First-principles data

Crystal, Space group, Functional, Result, experiment
rhombohedral Sr4Ru3O12, "R-3, no. 148", r²SCAN, density 5.93 g/cm³; energy above competing phases -2 meV/atom; cohesive energy 5.23 eV/atom; states at Fermi level 0.37 per eV per atom, -
tetragonal TaGaSb, "P4/nmm, no. 129", PBEsol, bulk modulus 138 GPa, -
Pt4Al, P4/m, PBEsol, bulk modulus 261 GPa, -
hexagonal columbium carbide, "P-6m2, no. 187", r²SCAN, volume 11.7 Å³ per atom, NbC (Fm-3m): volume 11.16 Å³/atom (diffraction)